Benchmark for C2H3ClCu2N4S (C2/c)

### Volume
| source | value | notes |
|---|---|---|
| lab | 13.33 Å³/atom | 296 K, diffraction |
| r2SCAN+rVV10 | 12.67 Å³/atom | calculated |